Q: What does LDA give for hcp Co?
A: The density of states within about 0.2 eV of the Fermi level is 0.817 states/eV per atom, the spin polarisation near the Fermi level is -63.61 % and the largest spin moment on one atom is 1.573 μB.
Experiment gives it an ordered moment of 1.72 μB (for Co, 0 K, neutron diffraction).

Q: What does r²SCAN-L give for PtCo2V (P4/mmm) (remark: doubtful)?
A: The net magnetic moment is 0.2 μB/atom.

Task: estimate the PET-OMat-S+D3(BJ) (machine-learned potential) result for CSe2 (R-3c) (external pressure of 1 GPa).
Answer: volume 26 Å³/atom

Q: What does SOGGA give for TaNb3W2Mo6 (Immm) (at 12 GPa)?
A: The density of states within about 0.4 eV of the Fermi level is 0.494 states/eV per atom.

Q: What does HSE06 give for RhTa4 (I4/m)?
A: The volume is 17 Å³/atom.

Task: estimate the r2SCAN result for Sn2Ir (Fm-3m) ((001) in-plane biaxial strain of +0.8%).
Answer: density 10.95 g/cm³, mean distance to the nearest neighbour 2.767 Å, shortest distance from Ir to its first shell of neighbours 2.767 Å, longest distance from Ir to its first shell of neighbours 2.767 Å and strain normal to the (001) plane -0.913 %

Q: What does optB88-vdW give for V2WHfSi4 (Pmm2) (remark: doubtful: it includes the strain energy of another functional's geometry)?
A: The formation energy is -0.1 eV/atom.

Task: estimate the r²SCAN+rVV10 result for C14H14PtO16 (P-1) (remark: doubtful).
Answer: hole mass (harmonic mean over directions) 4.816 m_e

Q: What does SCAN give for Al4Sb3Se (Cmmm) (remark: doubtful: it includes the strain energy of another functional's geometry)?
A: The formation energy is -0.1 eV/atom.

Task: estimate the PBEsol result for Al6MnSi2 (P-62m).
Answer: bulk modulus 104 GPa

Q: What does r2SCAN give for InGeP (R3m)?
A: The density is 5.209 g/cm³, the mean distance to the nearest neighbour is 2.651 Å, the lattice constant a is 3.618 Å, the lattice constant c is 18.43 Å and the mean distance from the In site to its 14 nearest neighbours is 3.463 Å.

Q: What does r2SCAN give for Ga2Mn2Y2Si (C2/m)?
A: The formation energy is -0.3 eV/atom.

Q: What does PET-OMat-S (machine-learned potential) give for CdRh7 (Fm-3m)?
A: The volume is 15 Å³/atom.

Task: estimate the PBEsol result for Pd2SSe (P-4m2).
Answer: lowest optical phonon at the zone centre (negative if imaginary) 98.55 cm⁻¹

Q: What does PET-OMat-S (machine-learned potential) give for Ti7HfB4N4 (Cm)?
A: The volume is 10 Å³/atom.

Q: What does BLYP give for FeAgClBr3 (P1)?
A: The largest spin moment on one atom is 3.620 μB.

Task: estimate the r2SCAN result for Sn2Ag5Cu (Pm).
Answer: shortest distance from Ag to its first shell of neighbours 2.833 Å and longest distance from Ag to its first shell of neighbours 3.070 Å

Q: What does PET-OMat-S (machine-learned potential) give for La2FeCuGe2 (P-6m2)?
A: The lowest optical phonon at the zone centre (negative if imaginary) is 78.29 cm⁻¹.

Task: estimate the r²SCAN+SOC result for AlAu (P2_1/m).
Answer: formation energy -0.4 eV/atom
When AlAu (phase not stated) is measured, the formation enthalpy is -77.4 kJ/mol (assumed ordered).

Q: What does PBEsol give for PbMg5Se6 (C2/m)?
A: The volume is 22 Å³/atom.

Task: estimate the r2SCAN result for WNiO4 (P2/c) (+4.5% strain along [010], no Poisson relaxation) (remark: doubtful).
Answer: hole mass (harmonic mean over directions) 2.279 m_e

Task: estimate the SevenNet-l3i5 (machine-learned potential) result for YF3 (Pmmn).
Answer: volume 12 Å³/atom
Experimentally, YF3 (Pnma) has a volume of 11.96 Å³/atom (diffraction).

Task: estimate the MS2 result for NiCdOS (P4/nmm) (remark: doubtful: it includes the strain energy of another functional's geometry).
Answer: formation energy -0.6 eV/atom

Q: What does r²SCAN-L give for TiPt8 (I4/mmm)?
A: The computed band gap is 0.0 eV.

Task: estimate the LDA result for Ni2PtCo2Mn3 (Fmmm) (remark: doubtful: it includes the strain energy of another functional's geometry).
Answer: formation energy 0.1 eV/atom

Q: What does PBEsol give for YGaCl6 (R-3) (on the lattice of BiGaCl6)?
A: The computed smallest direct gap is 3.077 eV.

Task: estimate the r2SCAN result for coesite (SiO2) (C2/c) (-2.4% axial strain in the [001] direction).
Answer: volume 11 Å³/atom
Experiment gives unstrained SiO2 (C2/c) a volume of 11.39 Å³/atom (diffraction).

Q: What does v2-sregTM give for AlTi5 (Cmmm) (+1.6% equibiaxial strain in (001), other strain components zero)?
A: The computed band gap is 0.0 eV.

Q: What does PBEsol give for Cu5Co (C2/m)?
A: The formation energy is 0.1 eV/atom.

Q: What does PBEsol+SOC give for B2 MnNi (Pm-3m) (+1% equibiaxial strain in (001), other strain components zero)?
A: The density of states within about 0.2 eV of the Fermi level is 0.755 states/eV per atom, the largest spin moment on one atom is 3.450 μB and the largest orbital moment on one atom, in size is 0.047 μB.

Task: estimate the PBEsol+D3 result for S (P-1) (external pressure of 1 GPa).
Answer: computed band gap 2.0 eV
Measurements on S (Fddd) at ambient pressure find a band gap of 2.65 eV (direct).

Task: estimate the r2SCAN result for In4Ni2Pt (R-3m).
Answer: formation energy -0.2 eV/atom